According to r2SCAN+rVV10, AgGaSeTe (Cm) has a density of states within about 0.2 eV of the Fermi level of 0.358 states/eV per atom and a mean Fermi velocity of 6.683 10⁵ m/s.

At the PBE level, MoCo2B4 (molybdenum cobalt boride) (Immm) shows a formation energy of -0.41 eV per atom.

At the PBEsol level, Ca3MnO4 (calcium manganese oxide) (C2/m) (+1% (010) biaxial strain, out-of-plane dimension fixed) shows a net magnetic moment of 0.62 μB per atom.

At the PBE level, RbNaF2 (R-3m) shows a static dielectric constant of 7.6.

At the r2SCAN level, Rb5Fe3O6 (I-42d) shows a net magnetic moment of 0.21 μB per atom.

At the PBEsol level, W2MoSi6 (tungsten molybdenum silicide) (C222) shows a longest distance from Mo to its first shell of neighbours of 2.672 Å.

According to PBEsol, Cu6SeS5 (P3m1) (+4.5% shear strain between [0001] and [1-100]) has a density of states within about 0.4 eV of the Fermi level of 0.317 states/eV per atom, an energy relative to the unstrained cell of 0.088 meV/atom and a shear stress of 0.520 GPa.

According to PET-OMat-S (machine-learned potential), As2RuFeO6 (R3m) (remark: without LO-TO splitting) has a highest zone-center phonon frequency of 734 cm⁻¹.

According to r2SCAN, ordered Zr0.75Hf0.25O2 (P4/mmm) has a mean electron effective mass of 0.91 electron masses.

At the rev-vdW-DF2 level, 2H-WS2 (P63/mmc) (remark: without LO-TO splitting) shows a highest zone-center phonon frequency of 431 cm⁻¹. As measured, it has a highest zone-centre phonon of 438 cm⁻¹ (at 300 K, by infrared reflectance, on a pressed pellet).

According to PET-OMat-S (machine-learned potential), GaBP2 (P3m1) has a volume of 16.0 Å³ per atom.

At the PBEsol level, MnFe2PtGe2 (manganese iron platinum germanide) (P3m1) shows a formation energy of -0.13 eV per atom.

At the MACE-MPA-0 (machine-learned potential) level, InGaPAs (R3m) (-0.75% biaxial strain in the (0001) plane) shows a lowest optical phonon at the zone centre (negative if imaginary) of 57.72 cm⁻¹.

According to PBE+U, Co3AsO7 (R3m) has a formation energy of -1.35 eV per atom.

According to AM05, MoAg intermetallic (Cmmm) has a density of states within about 0.2 eV of the Fermi level of 0.669 states/eV per atom and a mean Fermi velocity of 5.640 10⁵ m/s.

According to MACE-MPA-0+D3(BJ) (machine-learned potential), Ba2PbTi3O9 (barium lead titanium oxide) (P-3m1) (remark: without LO-TO splitting) has a highest zone-center phonon frequency of 740 cm⁻¹.